Within r2SCAN, Fe₂La₃Sb₆ (P2/c) is found to have a site magnetic moment (max.) of 3.01 Bohr magnetons, a net magnetization of 0.00 T, an absolute DOS spin polarization at E_F of 0.00 % and an E(lowest non-FM order) − E(FM) of -85.2 meV per magnetic atom.

HgAuMn (I4mm) was studied in OFR2, where its site magnetic moment (max.) equals 4.12 Bohr magnetons, its net magnetization equals 0.96 T, its absolute DOS spin polarization at E_F equals 14 % and its E(lowest non-FM order) − E(FM) equals 36 meV per magnetic atom.

When AlFe3 (D03, Fm-3m) is measured, the ordered moment is 1.46 μB (for Fe, 298 K, A site, neutron diffraction). When AlFe3 (Fm-3m) is measured, the saturation magnetisation is 1.4 T. AlFe₃ (P4/mmm) was studied in r2SCAN, where its site magnetic moment (max.) equals 2.76 Bohr magnetons, its net magnetization equals 1.77 T, its absolute DOS spin polarization at E_F equals 24 % and its E(lowest non-FM order) − E(FM) equals 35 meV per magnetic atom.

AlFe₃Mn₂B₄ (Pmmm) was studied in r2SCAN, where its site magnetic moment (max.) equals 2.54 Bohr magnetons, its net magnetization equals 1.19 T, its absolute DOS spin polarization at E_F equals 20 % and its E(lowest non-FM order) − E(FM) equals 28 meV per magnetic atom.

Within r2SCAN, Nb₂S₃ (P6₃22) is found to have a site magnetic moment (max.) of 1.11 Bohr magnetons, a net magnetization of 0.00 T and an E(lowest non-FM order) − E(FM) of -19 meV per magnetic atom.

Mo2SiO4 (Fddd) was studied in r²SCAN+U, where its site magnetic moment (max.) equals 2.10 Bohr magnetons, its net magnetization equals 0.00 T and its E(lowest non-FM order) − E(FM) equals -471 meV per magnetic atom.

Within HSE06, VAl₃O₆ (R3) is found to have a site magnetic moment (max.) of 1.52 Bohr magnetons, a net magnetization of 0.00 T and an E(lowest non-FM order) − E(FM) of -2 meV per magnetic atom.

PtRhNi₂ (P4/mmm) was studied in r2SCAN, where its site magnetic moment (max.) equals 0.98 Bohr magnetons, its net magnetization equals 0.71 T, its absolute DOS spin polarization at E_F equals 64 % and its E(lowest non-FM order) − E(FM) equals 23 meV per magnetic atom.

Mo₃₁AlO₄₈ (R3) was studied in r²SCAN+U, where its site magnetic moment (max.) equals 1.71 Bohr magnetons and its net magnetization equals 0.04 T.

Within r²SCANh, V₇TiAl₇BO₂₈ (P1) (remark: the magnetic order is undecided) is found to have a site magnetic moment (max.) of 1.39 Bohr magnetons, a net magnetization of 0.17 T and an E(lowest non-FM order) − E(FM) of 0.0 meV per magnetic atom.

Rh₂Mn₉Te₉ (P-3) was studied in r2SCAN (remark: the magnetic order is undecided), where its site magnetic moment (max.) equals 4.33 Bohr magnetons, its net magnetization equals 0.58 T, its absolute DOS spin polarization at E_F equals 100 % and its E(lowest non-FM order) − E(FM) equals -17 meV per magnetic atom.

LiNi7Mo8O32 (P2) was studied in r2SCAN, where its site magnetic moment (max.) equals 1.64 Bohr magnetons, its net magnetization equals 0.00 T and its E(lowest non-FM order) − E(FM) equals -4 meV per magnetic atom.

Within HSE06, CrScO₄ (I4₁/amd) is found to have a site magnetic moment (max.) of 0.78 Bohr magnetons, a net magnetization of 0.17 T and an E(lowest non-FM order) − E(FM) of 1 meV per magnetic atom.

Within r²SCAN+U, VCa₄O₅ (I4/m) is found to have a site magnetic moment (max.) of 2.29 Bohr magnetons, a net magnetization of 0.00 T and an E(lowest non-FM order) − E(FM) of -25.7 meV per magnetic atom.

Within r2SCAN, Al₃CuSi₂O₁₀ (Pca2₁) is found to have a site magnetic moment (max.) of 1.08 Bohr magnetons, a net magnetization of 0.00 T and an E(lowest non-FM order) − E(FM) of -25 meV per magnetic atom.

Rb3Cr7O12 (C2/m) was studied in r2SCAN (remark: the magnetic order is undecided), where its site magnetic moment (max.) equals 2.43 Bohr magnetons, its net magnetization equals 0.00 T and its E(lowest non-FM order) − E(FM) equals -71 meV per magnetic atom.

Within r2SCAN, TiScN₂ (P6₃/mmc) is found to have a site magnetic moment (max.) of 0.32 Bohr magnetons, a net magnetization of 0.00 T, an absolute DOS spin polarization at E_F of 0.00 % and an E(lowest non-FM order) − E(FM) of -5 meV per magnetic atom.

Within r2SCAN, Li5Mn3N3 (P-62m) is found to have a site magnetic moment (max.) of 3.13 Bohr magnetons, a net magnetization of 0.00 T, an absolute DOS spin polarization at E_F of 0.00 % and an E(lowest non-FM order) − E(FM) of -241 meV per magnetic atom.

Ta₇OsGd₈O₃₂ (C2) was studied in r2SCAN (remark: the magnetic order is undecided), where its site magnetic moment (max.) equals 6.87 Bohr magnetons, its net magnetization equals 0.06 T and its E(lowest non-FM order) − E(FM) equals -2 meV per magnetic atom.

Within r2SCAN, Hf₅Y₆N₉ (R3m) (remark: the magnetic order is undecided) is found to have a site magnetic moment (max.) of 0.15 Bohr magnetons, a net magnetization of 0.00 T, an absolute DOS spin polarization at E_F of 1 % and an E(lowest non-FM order) − E(FM) of 2 meV per magnetic atom.

MnTi₅C₆ (C2/m) was studied in r2SCAN, where its site magnetic moment (max.) equals 2.44 Bohr magnetons, its net magnetization equals 0.00 T, its absolute DOS spin polarization at E_F equals 0.00 % and its E(lowest non-FM order) − E(FM) equals -29 meV per magnetic atom.

Within r²SCAN+U, AlSc₃Co₂O₈ (P4₃32) (remark: the magnetic order is undecided) is found to have a site magnetic moment (max.) of 2.55 Bohr magnetons, a net magnetization of 0.00 T and an E(lowest non-FM order) − E(FM) of -4 meV per magnetic atom.

Within r2SCAN, V₁₆N₁₇ (P-6m2) (remark: the magnetic order is undecided) is found to have a site magnetic moment (max.) of 0.23 Bohr magnetons, a net magnetization of 0.03 T, an absolute DOS spin polarization at E_F of 46 % and an E(lowest non-FM order) − E(FM) of 0.0 meV per magnetic atom.

Within r2SCAN, Ir₈Ag₈O₂₇ (P-4m2) (remark: the magnetic order is undecided) is found to have a site magnetic moment (max.) of 0.09 Bohr magnetons, a net magnetization of 0.04 T, an absolute DOS spin polarization at E_F of 19 % and an E(lowest non-FM order) − E(FM) of 1 meV per magnetic atom.

Within r2SCAN, Zn₁₅NiSi₁₆P₃₂ (P2) is found to have a site magnetic moment (max.) of 1.10 Bohr magnetons, a net magnetization of 0.00 T and an E(lowest non-FM order) − E(FM) of -9 meV per magnetic atom.

BiLa₃N (Cmcm) was studied in r²SCAN+rVV10, where its site magnetic moment (max.) equals 0.09 Bohr magnetons, its net magnetization equals 0.00 T and its absolute DOS spin polarization at E_F equals 0.00 %.

Nb₂FeO₃ (P4/mmm) was studied in PBEsol, where its site magnetic moment (max.) equals 2.63 Bohr magnetons, its net magnetization equals 0.00 T, its absolute DOS spin polarization at E_F equals 0.00 % and its E(lowest non-FM order) − E(FM) equals -16 meV per magnetic atom.

Within r2SCAN, Ni₉Fe₃Mg₂P₇ (P-6) is found to have a site magnetic moment (max.) of 1.52 Bohr magnetons, a net magnetization of 0.00 T, an absolute DOS spin polarization at E_F of 0.00 % and an E(lowest non-FM order) − E(FM) of -36 meV per magnetic atom.

Ta₄InS₈ (R3m) was studied in r2SCAN (remark: the magnetic order is undecided), where its site magnetic moment (max.) equals 0.20 Bohr magnetons, its net magnetization equals 0.04 T and its E(lowest non-FM order) − E(FM) equals 0.0 meV per magnetic atom.

In the lab, RuYSr2O6 (P21/c) shows an ordered moment of 1.85 μB (powder, for Ru, 4.2 K, neutron diffraction). Within r2SCAN, RuYSr₂O₆ (P2₁/c) is found to have a site magnetic moment (max.) of 1.60 Bohr magnetons, a net magnetization of 0.00 T and an E(lowest non-FM order) − E(FM) of -36 meV per magnetic atom.

GaFeSr₃O₆ (Cmmm) was studied in r²SCAN+U, where its site magnetic moment (max.) equals 3.76 Bohr magnetons, its net magnetization equals 0.00 T and its E(lowest non-FM order) − E(FM) equals -47 meV per magnetic atom.

NiMn₄Sb₂ (I4/mcm) was studied in r2SCAN, where its site magnetic moment (max.) equals 3.78 Bohr magnetons, its net magnetization equals 1.47 T, its absolute DOS spin polarization at E_F equals 99 % and its E(lowest non-FM order) − E(FM) equals 23 meV per magnetic atom.